First-principles data

Calculations on Li2TcO3 (C2/m) with DFT (r2SCAN) yield a crystal density of 4.96 g cm⁻³, a decomposition energy ΔEd (compound minus competing phases) of -68 meV/atom and an E_coh of 4.99 eV atom⁻¹.
With DFT (PBE), we obtain for CaCu5-type GdCu5 a net magnetization of 0.00 μB/atom.
Calculations on BaCa5O6 (C2/m) with hybrid DFT (HSE06) yield an atomic volume of 15.1 Å3/atom.
Calculations on TiCoOsGa (F-43m) with DFT (r2SCAN) yield a G-modulus of 121 GPa and a tensile modulus of 309 GPa.
With DFT (r2SCAN), we obtain for Li2PbMnS4 (I-42m) a net magnetization of 0.38 μB/atom.
With DFT (r2SCAN), we obtain for CuFeF6 (P21/m) an enthalpy of formation of -2.15 eV atom⁻¹.
Calculations on LuCo3B2 (P6/mmm) with DFT (PBE) yield a G-modulus of 130.3 GPa and a tensile modulus of 325 GPa.
With hybrid DFT (HSE06), we obtain for ScAlSe3 (R3m) a computed band gap of 2.16 eV.
With r2SCAN+U, we obtain for Rb2CrO3 (C2/c) a computed band gap of 1.80 eV.
With r2SCAN+rVV10 fit to orders, mean field, we obtain for KCoO2 (I-42d) (transition: Néel) a Néel temperature in the mean-field approximation from a fit to the energies of magnetic configurations of 1332 K.
Calculations on eldfellite-type NaV(SO4)2 with r2SCAN+U yield a bulk elastic modulus of 44 GPa.
Calculations on CrAsO3 (Pnma) with DFT (r2SCAN) yield a crystal density of 5.52 g cm⁻³, a decomposition energy ΔEd (compound minus competing phases) of 148 meV/atom and an E_coh of 4.68 eV atom⁻¹.
Calculations on Ac2MnPdO6 (Fm-3m) with hybrid DFT (HSE06) yield an enthalpy of formation of -2.31 eV atom⁻¹.
Calculations on Ni2B6O11 (C2) with r2SCAN+U yield a bulk elastic modulus of 199 GPa.
Calculations on YAsSe (P4/nmm) with DFT (r2SCAN) yield an atomic volume of 22.3 Å3/atom.
In experiments on MnGe (P213), the band gap is 0 eV (a metal, no gap). Calculations on MnGe (P63/mmc) (double counting: fixed, kelvin: 600) with PBEsol+DMFT at 600 K with a fixed double counting, paramagnetic yield a DMFT spectral gap in the paramagnetic state of 0.0 eV, a DMFT long-time local moment along one axis in the paramagnetic state, maximum over sites of 2.9 μB and a maximum instantaneous local moment along a single axis (DMFT) of 3.16 μB.